Computed values

Ag2ZnSnTe4 (silver zinc tin telluride) (#121), uniaxially strained by -4.5% along [001], zero transverse strain by DFT (PBEsol) -> average distance from each atom to its closest neighbor 2.647 Å, shortest Ag–neighbor distance in the first coordination shell 2.671 Å, maximum first-shell bond length around silver 2.671 Å
wurtzite aluminum arsenide (#186) by DFT (PBE) -> volume 23.6 A^3/atom; vs experimental value: AlAs (F-43m): volume = 22.67 Å³/atom (diffraction)
Hf2TiC3 (hafnium titanium carbide) (#10) by DFT (PBE) -> calculated band-gap energy 0.00 eV
calcite-type gallium borate, biaxially strained by +2% in the (10-10) plane by DFT (PBEsol) -> volume 8.8 A^3/atom; vs experimental value: unstrained GaBO3 (R-3c): volume = 8.53 Å³/atom (100 K, diffraction)
lead(II) sulfide (PbS) (#186) by DFT-LDA -> lowest zone-centre optic mode frequency (negative when imaginary) 36.13 cm⁻¹
TaVN2 (P3m1) by PET-OMat-S (machine-learned potential) (remark: doubtful: it relaxed to a cell whose proportions differ from the given one's by over 8%) -> elastic stiffness c44 22.65 GPa, Poisson's ratio from the Hill-averaged bulk and shear moduli 0.435, polycrystalline longitudinal sound velocity 5.409 km/s, transverse acoustic velocity v_T in polycrystalline form 1.838 km/s, Debye temperature Θ_D from the average sound velocity 271.1 K
ordered Zn0.5Cd0.5Ga2O4 (#216) by PW91 -> calculated band-gap energy 2.06 eV
Mo2SeTe3 (P3m1) by PBE+D3(BJ) -> lowest zone-centre optic mode frequency (negative when imaginary) 30.89 cm⁻¹
ordered Ni2Ge0.5Si0.5 (#59) by DFT (r2SCAN) (remark: doubtful: it includes the strain energy of another functional's geometry) -> E_f -0.36 eV/atom
MoSnSi (molybdenum tin silicide) (#153), biaxially strained by -1% in the (0001) plane by DFT (PBEsol) -> lowest zone-centre optic mode frequency (negative when imaginary) 108.3 cm⁻¹
ordered Ga0.5Al0.5As (#8), +1.6% uniaxial deformation along [100] by GFN1-xTB (tight binding) -> strain energy per atom 1.623 meV/atom, applied uniaxial stress (σ > 0 for tension) 1.424 GPa
La2PbSnO6 (R-3) by DFT-LDA -> lowest zone-centre optic mode frequency (negative when imaginary) 89.21 cm⁻¹
MoNbN2 (molybdenum niobium nitride) (#123) by DFT (PBEsol) (remark: without LO-TO splitting) -> highest Γ-point phonon frequency 449 cm⁻¹
Cs2Sc2SO3 (#166) by DFT (PBE) -> volume 27.6 A^3/atom
GeSc2SeTe3 (#160) by rev-vdW-DF2 -> mass per unit volume 5.497 g cm⁻³, average distance from each atom to its closest neighbor 2.809 Å, unit cell dimension a 3.984 Å, c-axis lattice parameter 41.15 Å, mean bond length between the Sc site and its 6 nearest neighbours 2.836 Å
intermetallic LiSc2Ga2 (#127), biaxially strained by -2.4% in the (100) plane by r2SCAN+rVV10 -> density of states within about 0.2 eV of the Fermi energy 0.710 states/eV per atom
Mo4AlS8 (molybdenum aluminum sulfide) (#216) by DFT (PBEsol) -> mass per unit volume 4.911 g cm⁻³, average distance from each atom to its closest neighbor 2.310 Å, unit cell dimension a 9.664 Å; vs experimental value: a = 9.729 Å (300 K, X-ray powder diffraction)
body-centered cubic sodium by DFT (PBE) -> density of states within about 0.2 eV of the Fermi energy 0.452 states/eV per atom, average band velocity magnitude at E_F 10.83 10⁵ m/s
BaFeO3 (barium iron oxide) (#221), ISPIN = 1 by BLYP -> calculated band-gap energy 0.00 eV
ceria (cerium dioxide), +2% uniaxial deformation along [110] by DFT (PBE) (remark: without LO-TO splitting) -> highest Γ-point phonon frequency 422 cm⁻¹; vs experimental value: unstrained CeO2 (fluorite, Fm-3m): highest zone-centre phonon = 465 cm⁻¹
ordered MgS0.5Se0.5 (#160) by DFT (r2SCAN) -> energy relative to the ordered P-4m2 structure 2.466 meV/atom
ordered Sc0.5In0.5N (#123), uniaxially strained by +1% along [110], zero transverse strain by DFT (PBEsol) -> lowest zone-centre optic mode frequency (negative when imaginary) 142.6 cm⁻¹
BaBe3O4 (barium beryllium oxide) (#190) by DFT (r2SCAN) -> elastic stiffness c13 59.11 GPa, elastic stiffness c33 286.4 GPa, elastic stiffness c44 59.80 GPa, Poisson's ratio from the Hill-averaged bulk and shear moduli 0.260, polycrystalline longitudinal sound velocity 7.597 km/s, transverse acoustic velocity v_T in polycrystalline form 4.325 km/s
fluorite-type MgF2 (Fm-3m), at 8 GPa by PBE0 -> calculated minimum vertical band gap 10.69 eV; vs experimental value: MgF2 (P42/mnm) at ambient pressure: band gap = 12.4 eV (reflectance)